Calculations on In4GaAs5 (R3m) with r2SCAN meta-GGA yield a volume of 27.4 Å³/atom. With HSE06 hybrid DFT, we obtain for KNaPdAs₂ (potassium sodium palladium arsenide) (Cmcm) a volume of 24.9 Å³/atom. With PET-OMat-S (machine-learned potential), we obtain for Be₂Hg₉MgS₆Te₆ (Cm) a volume of 29.1 Å³/atom. Calculations on CaTi₂WO₈ (calcium titanium tungsten oxide) (C2/m) with DFT (PBEsol) yield a volume of 12.0 Å³/atom. With DFT (PBEsol), we obtain for NiAuSn₄ intermetallic (P4/mmm) a volume of 22.3 Å³/atom. With PET-MAD-S 1.6 (machine-learned potential), we obtain for Zn2CdIn3P3Se3 (Cm) a volume of 25.3 Å³/atom. With rVV10, we obtain for HgSe₂Te (C2/m) a volume of 28.8 Å³/atom. Calculations on HfTi4C2N3 (C2/m) with PET-OMAD-S (machine-learned potential) yield a volume of 10.0 Å³/atom. Calculations on ClF₇Ge₂Sn (Cm) with vdW-DF-cx yield a volume of 17.0 Å³/atom. Calculations on indium(II) selenide (P1̄) with HSE06+D3 (remark: doubtful: it relaxed to a cell whose proportions differ from the given one's by over 8%) yield a volume of 28.3 Å³/atom. With PET-MAD-S 1.6+D3(BJ) (machine-learned potential), we obtain for Sr2CdPAs (Cmc21) a volume of 27.3 Å³/atom. With DFT (PBEsol), we obtain for NbCuSn intermetallic (Pnma) a volume of 16.8 Å³/atom. Calculations on SnHg₃Se₄ (tin mercury selenide) (I4̄2m) with PET-OMAD-S (machine-learned potential) yield a volume of 30.7 Å³/atom. Calculations on Ni2AuZn (P4/mmm) with r2SCAN meta-GGA yield a volume of 12.8 Å³/atom. With DFT (PBEsol), we obtain for TiIr₂Ga intermetallic (I4/mmm) a volume of 14.1 Å³/atom. Calculations on CaAl2O4 (P21/m) with HSE06 hybrid DFT yield a volume of 10.3 Å³/atom. As measured, CaAl2O4 (P21/c) has a volume of 12.76 Å³/atom (diffraction). With HSE06 hybrid DFT, we obtain for Ta4Nb3W3 (Amm2) a volume of 17.2 Å³/atom. With r2SCAN meta-GGA, we obtain for In5P2As2Sb (Cm) a volume of 28.6 Å³/atom. With SevenNet-l3i5 (machine-learned potential), we obtain for Pb₂SSnTe₂ (P3̄m1) a volume of 31.7 Å³/atom. Calculations on Co₃CuAl₂ intermetallic (P3m1) with DFT (PBEsol) yield a volume of 11.6 Å³/atom. With PET-MAD-S 1.6 (machine-learned potential), we obtain for MgLaCuAs₂ (magnesium lanthanum copper arsenide) (P3m1) a volume of 22.3 Å³/atom. With DFT (PBEsol), we obtain for Br₄Cl₂Cs₂Po (I4/mmm) a volume of 35.4 Å³/atom. With OFR2, we obtain for HfZrPt₂ intermetallic (P4mm) a volume of 18.7 Å³/atom. With DFT (PBEsol), we obtain for Hf2Ti2N (Cmmm) (remark: doubtful: it relaxed to a cell whose proportions differ from the given one's by over 8%) a volume of 16.2 Å³/atom.